{"compound": "triclinic CdCu2Ga2S6Zn", "space_group": "P1, #1", "method": "PBEsol", "volume [Å³/atom]": 19.4}
{"compound": "rhombohedral CdCl6Rh", "space_group": "R-3, #148", "method": "r²SCAN", "volume [Å³/atom]": 22.5}
{"compound": "tetragonal Ge2NiPd2W", "space_group": "P-4m2, #115", "system": "at 6 GPa", "method": "SevenNet-l3i5 (machine-learned potential)", "volume [Å³/atom]": 14.5}
{"compound": "Mo2CuCo5", "space_group": "Amm2", "method": "r²SCAN", "remark": "doubtful: a missing or small moment may come from starting with too little spin, or none", "volume [Å³/atom]": 11.4}
{"compound": "tetragonal Sb4Ti3", "space_group": "I4/mmm, #139", "method": "PBEsol", "volume [Å³/atom]": 20.1}
{"compound": "tetragonal CuOPTh", "space_group": "P4/nmm, #129", "system": "+1% biaxial strain in the (110) plane", "method": "GAM", "volume [Å³/atom]": 15.9}
{"compound": "AgCa2GaTe4", "space_group": "I-42m", "method": "MACE-MPA-0 (machine-learned potential)", "volume [Å³/atom]": 38.6}
{"compound": "tetragonal Pt5SbSc", "space_group": "P4/mmm, #123", "system": "+1.2% uniaxial strain along [100]", "method": "HSE06", "volume [Å³/atom]": 17.2}
{"compound": "orthorhombic CNdPRu2", "space_group": "Cmcm, #63", "method": "SevenNet-0 (machine-learned potential)", "volume [Å³/atom]": 15.4}
{"compound": "B2 MoW", "space_group": "Pm-3m, #221", "system": "-1% biaxial strain in the (001) plane", "method": "LDA", "volume [Å³/atom]": 15.0}
{"compound": "tetragonal iron digermanide", "space_group": "P4/mmm, #123", "system": "spins alternating (001) planes", "method": "PBEsol", "volume [Å³/atom]": 14.1}
{"compound": "orthorhombic Al3As2GaP2", "space_group": "Amm2, #38", "system": "-1.6% biaxial strain in the (010) plane", "method": "PBEsol", "volume [Å³/atom]": 21.1}
{"compound": "monoclinic C6H4S4", "space_group": "P21/c, #14", "system": "at 1.5 GPa", "experiment": "C6H4S4 (P21/c) at ambient pressure: volume 13.96 Å³/atom (150 K, diffraction)", "method": "r2SCAN+D3(BJ)", "volume [Å³/atom]": 12.4}
{"compound": "tetragonal Al5NiTaTi", "space_group": "P4/mmm, #123", "method": "HSE06", "remark": "doubtful", "volume [Å³/atom]": 15.3}
{"compound": "tetragonal CuGeMn2", "space_group": "P4/mmm, #123", "system": "spins parallel", "method": "SCAN+rVV10", "volume [Å³/atom]": 12.5}
{"compound": "monoclinic Ge4SeTe3", "space_group": "Cm, #8", "method": "PET-OMAD-S (machine-learned potential)", "volume [Å³/atom]": 25.1}
{"compound": "α-cristobalite SiO2", "space_group": "P41212", "experiment": "volume 14.35 Å³/atom (diffraction)", "method": "rigid-ion Morse (force field)", "volume [Å³/atom]": 13.3}
{"compound": "monoclinic Se3Ta2", "space_group": "P21/m, #11", "system": "+3% biaxial strain in the (001) plane", "method": "HSE06", "volume [Å³/atom]": 20.8}
{"compound": "hexagonal SSeSn", "space_group": "P63mc, #186", "system": "+2% biaxial strain in the (0001) plane", "method": "r2SCAN+D3(BJ)", "volume [Å³/atom]": 25.3}
{"compound": "orthorhombic Gd3Pb7", "space_group": "Cmmm, #65", "method": "HSE06", "volume [Å³/atom]": 28.8}
{"compound": "trigonal Al6CoNiPt2", "space_group": "P3m1, #156", "method": "HSE06", "volume [Å³/atom]": 14.7}
{"compound": "LiAuH2S2", "space_group": "Pm", "method": "PBEsol", "volume [Å³/atom]": 15.4}
{"compound": "rhombohedral CuGa2Y4Zn", "space_group": "R-3m, #166", "method": "PET-OMat-S (machine-learned potential)", "volume [Å³/atom]": 22.5}
{"compound": "CaAg4P2", "space_group": "R-3m", "method": "r²SCAN", "volume [Å³/atom]": 18.8}
{"compound": "orthorhombic GeMoSi2Ti4", "space_group": "Imm2, #44", "system": "-2.4% biaxial strain in the (001) plane", "method": "r²SCAN", "volume [Å³/atom]": 14.7}
{"compound": "AgH4WNO4", "space_group": "I-4", "method": "PET-OMAD-S+D3(BJ) (machine-learned potential)", "volume [Å³/atom]": 12.3}
{"compound": "rhombohedral Ni5PdSe2Te6", "space_group": "R3m, #160", "system": "+1% biaxial strain in the (0001) plane", "method": "SevenNet-0 (machine-learned potential)", "volume [Å³/atom]": 21.6}
{"compound": "hcp niobium metal", "space_group": "P63/mmc, #194", "experiment": "Nb (Im-3m): volume 18.07 Å³/atom (diffraction)", "method": "LDA", "volume [Å³/atom]": 17.7}
{"compound": "BaWN3", "space_group": "C2/m", "method": "PBEsol", "volume [Å³/atom]": 16.6}
{"compound": "Cu2HgSnTe4", "space_group": "Aem2", "method": "BLYP", "volume [Å³/atom]": 33.3}
{"compound": "orthorhombic CGeSi2", "space_group": "Pmc21, #26", "system": "-1% biaxial strain in the (100) plane", "method": "GFN1-xTB (tight binding)", "volume [Å³/atom]": 16.0}
{"compound": "monoclinic SSeZn2", "space_group": "Cm, #8", "method": "PET-OMat-S (machine-learned potential)", "volume [Å³/atom]": 21.9}